DFT results

HSE06 hybrid DFT predicts that La2Lu2SiGeO (space group P4/mmm) (2 + 2 superlattice) has an average volume per atom of 23.4 Å³ per atom.
PET-OMat-S (machine-learned potential) predicts that monoclinic Na2RhSbSe4 (space group #10) (1/1 superlattice) has an average volume per atom of 23.9 Å³ per atom.
DFT (PBEsol) gives cubic Li2YAg (space group #216) an average volume per atom of 20.3 Å³ per atom.
r2SCAN meta-GGA predicts that HfTe2 (space group P63mc) has an average volume per atom of 32.9 Å³ per atom.
PET-MAD-S 1.6 (machine-learned potential) gives orthorhombic Pd3Ag2Sb (space group #65) an average volume per atom of 16.9 Å³ per atom.
DFT (PBEsol) predicts that tetragonal TaNbCo6 (space group #123) (1/1 superlattice) has an average volume per atom of 11.5 Å³ per atom.
Stillinger-Weber (force field) predicts that monoclinic Cd2ZnHgS4 (space group #7) (2/2 superlattice) has an average volume per atom of 23.6 Å³ per atom.
DFT (PBEsol) predicts that tetragonal Nb6TlIn (space group #115) (2/2 superlattice) has an average volume per atom of 18.3 Å³ per atom.
DFT (PBEsol) gives orthorhombic Ti2Cu3Ag3 (space group #25) (1/1 superlattice) an average volume per atom of 14.6 Å³ per atom.
r2SCAN meta-GGA predicts that WC2 (space group R-3m) has an average volume per atom of 8.5 Å³ per atom.
r2SCAN meta-GGA predicts that tetragonal SnPbTe2 (space group #129) (2/2 superlattice) has an average volume per atom of 33.6 Å³ per atom.
HSE06 hybrid DFT predicts that Li4SiGeTe6 (space group Pmm2) (2 + 2 superlattice) has an average volume per atom of 29.7 Å³ per atom.
MEAM (force field) predicts that MnCoFe2 (space group P4/mmm) (2 + 2 superlattice) has an average volume per atom of 11.8 Å³ per atom.
PET-OMat-S (machine-learned potential) predicts that orthorhombic Ni2BC (space group #38) (1/1 superlattice) has an average volume per atom of 8.1 Å³ per atom.
PET-MAD-S 1.6 (machine-learned potential) gives tetragonal CdAt2 (space group #122) (remark: doubtful: it relaxed to a cell whose proportions differ from the given one's by over 8%) an average volume per atom of 43.7 Å³ per atom.
DFT (PBEsol) predicts that monoclinic Nb4Se3S3 (space group #6) (1/1 superlattice) has an average volume per atom of 18.5 Å³ per atom.
DFT (PBEsol) predicts that orthorhombic Au2Cu (space group #63) has an average volume per atom of 15.2 Å³ per atom.
HISS predicts that NbAsP (space group Cm) has an average volume per atom of 16.6 Å³ per atom.
SevenNet-0 (machine-learned potential) predicts that orthorhombic Co4Pt2Al3Ga3 (space group #47) (1/1 superlattice) (remark: doubtful: it relaxed to a cell whose proportions differ from the given one's by over 8%) has an average volume per atom of 12.9 Å³ per atom.
PET-MAD-S 1.6 (machine-learned potential) gives cubic LiCu4In (space group #216) an average volume per atom of 13.8 Å³ per atom.
BLYP predicts that RhPtAg (space group P2/m) (1 + 1 superlattice) has an average volume per atom of 16.7 Å³ per atom.
DFT (PBEsol) predicts that orthorhombic VMoB3 (space group #38) (1/1 superlattice) has an average volume per atom of 8.7 Å³ per atom.
r2SCAN meta-GGA gives tetragonal Ba2ZrNbO6 (space group #123) (1/1 superlattice) an average volume per atom of 14.3 Å³ per atom.
HSE06 hybrid DFT predicts that monoclinic Hf2CoSb (space group #11) has an average volume per atom of 19.2 Å³ per atom.
Experiment gives GeO2 (P42/mnm) a volume of 9.22 Å³/atom (diffraction). SCAN gives tetragonal germanium(IV) oxide an average volume per atom of 9.3 Å³ per atom.
DFT (PBEsol) gives tetragonal BaPdAgBiSb (space group #129) (1/1 superlattice) an average volume per atom of 25.7 Å³ per atom.
rev-vdW-DF2 predicts that orthorhombic HfI2Cl (space group #40) has an average volume per atom of 34.1 Å³ per atom.
SevenNet-0 (machine-learned potential) predicts that BaNiRuGe2 (space group I-4m2) (remark: doubtful: it relaxed to a cell whose proportions differ from the given one's by over 8%) has an average volume per atom of 21.2 Å³ per atom.
PET-OMat-S (machine-learned potential) predicts that tetragonal Mn2Fe4SnSi (space group #123) (1/1 superlattice) has an average volume per atom of 12.1 Å³ per atom.
DFT (PBEsol) gives LaAg2AlPb (space group I4mm) (3 + 3 superlattice) an average volume per atom of 23.1 Å³ per atom.
MACE-MPA-0 (machine-learned potential) predicts that tetragonal Co6AlGa (space group #129) (2/2 superlattice) has an average volume per atom of 11.5 Å³ per atom.
r2SCAN meta-GGA predicts that orthorhombic VMnCr (space group #67) (2/2 superlattice) has an average volume per atom of 11.6 Å³ per atom.